Simulation summary

## Ga4In2P5Sb in Cm, neutral In vacancy (V_In) (next to 4 P), 36-atom cell
vdW-DF results
remark: doubtful
net spin moment of the cell: 0.472 μB
largest spin moment on one atom: 0.108 μB

## epsilon-tantalum mononitride in P-62m, Ce-for-Ta substitution (Ce_Ta) (3-fold site), 1 in 18
mBEEF results
remark: doubtful: the average over energy may be far from the value at the Fermi level itself, and can even change the other way
density of states within about 0.4 eV of the Fermi level: 0.218 states/eV per atom

## Ti3Fe2Pd in P4/mmm, (110) surface, 10.1 Å film
DFT-HSE06 results
density of states within about 0.2 eV of the Fermi level: 0.435 states/eV per atom

## MoPt3 in Pmmm
DFT-PBEsol results
volume: 14.9 Å³ per atom

## Au5Sn(10-10) slab in R32, 5.9 Å film
DFT-PBEsol results
mean distance to the nearest neighbour: 2.673 Å
distance between the film's outermost nuclei: 4.211 Å
shortest distance between two atoms: 2.564 Å

## CuCd2GaTeS3 in Cm
DFT-PBEsol results
hole mass (harmonic mean over directions): 0.224 m_e
energy of mixing from CuCd2GaTe4 and CuCd2GaS4 in the I-42m structure: 26.85 meV/atom

## K3NaH4 in Pm-3m
r²SCAN+D3(BJ) results
bulk modulus: 17 GPa

## CoSnU in P-62m
DFT (LDA) results
net moment: 0.62 μB per atom
experiment: saturation moment per atom 0.4033 μB